compound & space group & case & method & remark & result & experiment \\
\hline
AgHf2Sb3 & P-4m2 & - & GGA-PBEsol & - & volume 22.1 Å³ per atom & - \\
La$_{2}$Sc$_{2}$PbSi & I4mm & - & PET-OMAD-S (machine-learned potential) & - & shear modulus (Hill average) 20.72 GPa; Young's modulus (Hill average) 55.59 GPa; elastic constant C11 125.0 GPa; elastic constant C12 4.83 GPa; elastic constant C13 37.71 GPa; elastic constant C33 117.1 GPa & - \\
CoAg$_{2}$Cu & R3m & -2% [0001] uniaxial strain & EAM (force field) & - & energy relative to the unstrained cell 2.927 meV/atom; uniaxial stress, positive in tension -3.242 GPa & - \\
Nb$_{2}$AsP & Imm2 & -0.75% [001] uniaxial strain & GGA-PBEsol & doubtful & density of states within about 0.2 eV of the Fermi level 0.169 states/eV per atom & - \\
AgCrZrS$_{4}$ & P2/m & - & GGA-PBEsol & - & theoretical band gap 0.00 eV & - \\
MnFe2CoNi8 & Pmm2 & - & MEAM (force field) & - & shear modulus (Hill average) 85.72 GPa; Young's modulus (Hill average) 222.8 GPa & - \\
Mo4SSe3Te4 & Pm & - & r2SCAN+rVV10 & doubtful & mean electron effective mass 0.70 electron masses & - \\
GaAl$_{2}$ & I4/mmm & P = 5 GPa & WC & - & density of states within about 0.2 eV of the Fermi level 0.375 states/eV per atom & - \\
CaMg$_{3}$ & Fm$\bar{3}$m & - & GGA-PBEsol & - & formation energy -0.06 eV per atom & - \\
BiCrO3 & R32 & -2% uniaxial strain along [0001] & GGA-PBE & - & net magnetic moment 0.60 μB per atom & unstrained BiCrO3 (C2/c): saturation moment per atom 0.01 μB (in a saturating field, approximate weak net moment of antiferromagnet, below 120 K) \\
Mg4SnSiO8 & F-43m & +1.5% biaxial strain in the (001) plane & GGA-PBE & - & mean electron effective mass 0.32 electron masses & - \\
PbSi$_{4}$C$_{5}$ & P3m1 & - & PET-OMAD-S (machine-learned potential) & - & volume 11.7 Å³ per atom & - \\
TiCo$_{2}$NiSi$_{2}$ & Pmc2$_{1}$ & +3% [100] uniaxial strain & GGA-PBEsol & - & longest distance from Ti to its first shell of neighbours 2.690 Å; mean transverse strain -1.164 % & - \\
Sn$_{4}$S$_{3}$Se & Imm2 & - & GGA-PBE & - & theoretical smallest direct gap 0.479 eV & SnS0.75Se0.25 (alloy, orthorhombic, Pnma): smallest direct gap 1.2 eV (film, UV-Vis transmission) \\
zinc-blende hafnium(IV) carbide & F$\bar{4}$3m & - & HSE & - & theoretical band gap 0.97 eV & - \\
Hf$_{2}$Ni$_{2}$Al & P4/mbm & under biaxial strain of -0.8% in the (001) plane & PET-MAD-S 1.6 (machine-learned potential) & - & volume 15.7 Å³ per atom & - \\
NiAg$_{2}$In & P3m1 & P = 8 GPa & GGA-PBEsol & - & lattice constant a 2.887 Å; lattice constant c 8.549 Å; density 10.47 g/cm³; mean distance to the nearest neighbour 2.636 Å; shortest distance from Ag to its first shell of neighbours 2.601 Å; longest distance from Ag to its first shell of neighbours 2.887 Å & - \\
Fe$_{2}$CoNi & Cmmm & - & MACE-MPA-0 (machine-learned potential) & - & lowest optical phonon at the zone centre (negative if imaginary) 107.4 cm⁻¹ & - \\
HfZr$_{2}$NbO$_{8}$ & I$\bar{4}$2m & - & optB88-vdW & doubtful & density of states within about 0.4 eV of the Fermi level 0.336 states/eV per atom & - \\
open-framework elemental silicon (Si24) & - & - & GGA-PBEsol & - & theoretical band gap 0.40 eV & band gap 1.35 eV (Si24, quasi-direct) \\
CoPt & P4/mmm & at the lattice parameters of PdPt & PET-OMat-S (machine-learned potential) & - & lowest optical phonon at the zone centre (negative if imaginary) 97.44 cm⁻¹ & - \\
orthorhombic iron monoselenide & Cmme & under biaxial strain of -1.5% in the (001) plane & rVV10 & - & lattice constant a 5.139 Å; lattice constant b 5.211 Å; lattice constant c 5.693 Å; density 5.873 g/cm³; mean distance to the nearest neighbour 2.371 Å; shortest distance from Fe to its first shell of neighbours 2.371 Å & FeSe (Cmme): a = 5.309, b = 5.331, c = 5.487 Å (50 K, neutron powder diffraction, on the paper's own axes); unstrained FeSe (P4/nmm): density 6.7 g/cm³ (300 K) \\
IrCo$_{4}$Ni$_{2}$ & Cm & +1.8% [100]/[010] shear strain & LDA & - & density of states within about 0.2 eV of the Fermi level 1.372 states/eV per atom; spin polarisation near the Fermi level -26.13 %; largest spin moment on one atom 1.552 μB; energy relative to the unstrained cell 1.128 meV/atom; shear stress 1.893 GPa & - \\
Zn$_{2}$Ga$_{3}$AlO$_{8}$ & R$\bar{3}$m & - & GGA-PBEsol & - & lattice constant a 5.877 Å; lattice constant c 14.28 Å; density 5.770 g/cm³; mean distance to the nearest neighbour 1.952 Å; shortest distance from Zn to its first shell of neighbours 1.963 Å; longest distance from Zn to its first shell of neighbours 1.971 Å & - \\